{"compound": "orthorhombic tridymite (silica)", "space_group": "C222_1, #20", "method": "HSE06+BSE", "binding energy of the lowest direct exciton [eV]": 1.364, "refractive index at 589 nm with excitons": 1.540, "experiment": "SiO2 (quartz, P3121): refractive index = 1.5442 (at 589 nm, 293 K); SiO2 (α-quartz, P3121): exciton binding energy = 0.6 eV (single crystal, approximate, absorption edge minus first exciton peak)"}
{"compound": "Li2CdI4", "space_group": "Cmmm, #65", "method": "HSE06+BSE", "remark": "doubtful: the k-points may have missed a band edge, or a crossing of bands", "binding energy of the lowest direct exciton [eV]": 0.430}
{"compound": "magnesium zirconate", "space_group": "R3c, #161", "method": "HSE06+BSE", "binding energy of the lowest direct exciton [eV]": 0.849, "energy of the lowest bright exciton [eV]": 5.623, "refractive index at 589 nm with excitons": 2.108}
{"compound": "Mg2ZnCdTi2O8", "space_group": "Imm2, #44", "method": "HSE06+BSE", "binding energy of the lowest direct exciton [eV]": 0.621, "energy of the lowest bright exciton [eV]": 3.453, "refractive index at 589 nm with excitons": 2.184}
{"compound": "Rb2AuH5", "space_group": "I4mm, #107", "system": "+1.2% biaxial strain in the (001) plane", "method": "G0W0+BSE", "binding energy of the lowest direct exciton [eV]": 1.446, "energy of the lowest bright exciton [eV]": 3.056}
{"compound": "K3F2Br", "space_group": "Immm, #71", "method": "HSE06+BSE", "binding energy of the lowest direct exciton [eV]": 1.273, "energy of the lowest bright exciton [eV]": 4.687, "refractive index at 589 nm with excitons": 1.622}
{"compound": "LaPtBiO6", "space_group": "P312", "method": "G0W0+BSE", "remark": "doubtful", "binding energy of the lowest direct exciton [eV]": 0.728, "energy of the lowest bright exciton [eV]": 2.910, "refractive index at 589 nm with excitons": 2.482}
{"compound": "SrGeNb2O8", "space_group": "C2/m, #12", "method": "HSE06+BSE", "binding energy of the lowest direct exciton [eV]": 1.445, "energy of the lowest bright exciton [eV]": 4.416, "refractive index at 589 nm with excitons": 1.888}
{"compound": "BaSeSO6", "space_group": "R3, #146", "system": "+1.6% biaxial strain in the (0001) plane", "method": "HSE06+BSE", "binding energy of the lowest direct exciton [eV]": 2.872, "energy of the lowest bright exciton [eV]": 3.562, "refractive index at 589 nm with excitons": 1.650}
{"compound": "Ca2MoO5", "space_group": "C2, #5", "system": "at 3 GPa", "method": "HSE06+BSE", "binding energy of the lowest direct exciton [eV]": 1.708, "energy of the lowest bright exciton [eV]": 3.376, "refractive index at 589 nm with excitons": 2.046}
{"compound": "Ag2ScF5", "space_group": "Immm, #71", "system": "on the lattice of Ag2AlF5", "method": "HSE06+BSE", "binding energy of the lowest direct exciton [eV]": 1.265}
{"compound": "Sr2AlO3H", "space_group": "I4mm, #107", "system": "+3% biaxial strain in the (110) plane, other dimensions held", "method": "HSE06+BSE", "binding energy of the lowest direct exciton [eV]": 0.648, "energy of the lowest bright exciton [eV]": 5.040, "refractive index at 589 nm with excitons": 2.020}
{"compound": "Mg5CdO6", "space_group": "P-3m1, #164", "method": "HSE06+BSE", "binding energy of the lowest direct exciton [eV]": 0.604, "refractive index at 589 nm with excitons": 1.948}
{"compound": "lithium hexafluorohafnate", "space_group": "P-31m, #162", "method": "G0W0+BSE", "binding energy of the lowest direct exciton [eV]": 3.280, "energy of the lowest bright exciton [eV]": 9.777, "refractive index at 589 nm with excitons": 1.493}
{"compound": "strontium sulfate", "space_group": "I4_1/amd, #141", "system": "on the lattice of CaSO4", "method": "HSE06+BSE", "binding energy of the lowest direct exciton [eV]": 1.174, "refractive index at 589 nm with excitons": 1.730, "experiment": "unstrained SrSO4 (celestine): refractive index = 1.624 (at 589 nm, orthorhombic)"}
{"compound": "Rb2TlKH4", "space_group": "Cmmm", "method": "HSE06+BSE", "binding energy of the lowest direct exciton [eV]": 0.753}
{"compound": "beryllium oxide", "space_group": "P6_3/m, #176", "system": "at 3 GPa", "method": "HSE06+BSE", "binding energy of the lowest direct exciton [eV]": 0.809, "energy of the lowest bright exciton [eV]": 7.610, "refractive index at 589 nm with excitons": 1.683, "experiment": "BeO (hexagonal, P63mc) at ambient pressure: refractive index = 1.72 (at 589 nm); BeO (wurtzite, P63mc) at ambient pressure: exciton binding energy = 175 meV, or 0.175 eV"}
{"compound": "CsKPbF6", "space_group": "P3m1, #156", "system": "-3% biaxial strain in the (0001) plane, other dimensions held", "method": "HSE06+BSE", "binding energy of the lowest direct exciton [eV]": 2.617, "energy of the lowest bright exciton [eV]": 3.547, "refractive index at 589 nm with excitons": 1.671}
{"compound": "aluminum niobate", "space_group": "F-43m, #216", "method": "HSE06+BSE", "binding energy of the lowest direct exciton [eV]": 2.887, "energy of the lowest bright exciton [eV]": 4.159, "refractive index at 589 nm with excitons": 1.655}
{"compound": "monoclinic scandium oxide", "system": "+1.5% uniaxial strain along [001]", "method": "HSE06+BSE", "binding energy of the lowest direct exciton [eV]": 0.658, "energy of the lowest bright exciton [eV]": 5.001, "refractive index at 589 nm with excitons": 2.197, "experiment": "unstrained Sc2O3 (Ia-3): refractive index = 1.9943 (single crystal, at 589.3 nm, small-prism refractometry)"}
{"compound": "magnesium cyanamide", "space_group": "R-3m, #166", "system": "+2% biaxial strain in the (0001) plane, other dimensions held", "method": "G0W0+BSE", "binding energy of the lowest direct exciton [eV]": 1.314, "refractive index at 589 nm with excitons": 1.845}
{"compound": "BeLiVO4", "space_group": "I-4", "system": "+2.25% biaxial strain in the (100) plane, other dimensions held", "method": "HSE06+BSE", "binding energy of the lowest direct exciton [eV]": 2.204, "energy of the lowest bright exciton [eV]": 3.461, "refractive index at 589 nm with excitons": 1.946}
{"compound": "NaAgF6", "space_group": "R-3m", "system": "at 1.5 GPa", "method": "HSE06+BSE", "binding energy of the lowest direct exciton [eV]": 3.263, "energy of the lowest bright exciton [eV]": 2.524}
{"compound": "Li2TlPO4", "space_group": "I-42m, #121", "system": "-0.5% uniaxial strain along [100]", "method": "HSE06+BSE", "binding energy of the lowest direct exciton [eV]": 0.575, "energy of the lowest bright exciton [eV]": 3.950, "refractive index at 589 nm with excitons": 2.132}
{"compound": "barium aluminum niobate", "space_group": "Fm-3m, #225", "system": "at 6 GPa", "method": "HSE06+BSE", "binding energy of the lowest direct exciton [eV]": 0.762, "refractive index at 589 nm with excitons": 2.263}
{"compound": "Sr2TeI2", "space_group": "P-3m1", "system": "+2% biaxial strain in the (0001) plane, other dimensions held", "method": "HSE06+BSE", "binding energy of the lowest direct exciton [eV]": 0.645, "energy of the lowest bright exciton [eV]": 3.480, "refractive index at 589 nm with excitons": 2.348}
{"compound": "AgTlGeF6", "space_group": "P312", "system": "-3% biaxial strain in the (0001) plane", "method": "HSE06+BSE", "binding energy of the lowest direct exciton [eV]": 2.208, "refractive index at 589 nm with excitons": 1.655}
{"compound": "lithium oxide", "space_group": "P4_2/mnm, #136", "system": "-1.5% uniaxial strain along [100]", "method": "HSE06+BSE", "binding energy of the lowest direct exciton [eV]": 0.713, "energy of the lowest bright exciton [eV]": 4.516, "refractive index at 589 nm with excitons": 1.887, "experiment": "unstrained Li2O (Fm-3m): refractive index = 1.644 (at 589 nm, handbook value)"}
{"compound": "theta-alumina", "method": "HSE06+BSE", "binding energy of the lowest direct exciton [eV]": 0.535, "energy of the lowest bright exciton [eV]": 6.320, "refractive index at 589 nm with excitons": 1.766, "experiment": "Al2O3 (R-3c): exciton binding = 0.13 eV (from a model of the critical points, by vacuum ultraviolet spectroscopy); Al2O3 (phase not stated): refractive index = 1.77 (artificial alumina, 99.98% pure)"}
{"compound": "H2InI5", "space_group": "P1, #1", "method": "HSE06+BSE", "binding energy of the lowest direct exciton [eV]": 0.988, "energy of the lowest bright exciton [eV]": 2.527}
{"compound": "Li2HgBr4", "space_group": "I-42m, #121", "system": "at 1.5 GPa", "method": "HSE06+BSE", "binding energy of the lowest direct exciton [eV]": 0.591, "energy of the lowest bright exciton [eV]": 2.730, "refractive index at 589 nm with excitons": 2.260}
{"compound": "AlBN2", "space_group": "Cm, #8", "system": "+1% biaxial strain in the (100) plane", "method": "HSE06+BSE", "binding energy of the lowest direct exciton [eV]": 0.365, "energy of the lowest bright exciton [eV]": 4.288, "refractive index at 589 nm with excitons": 2.338}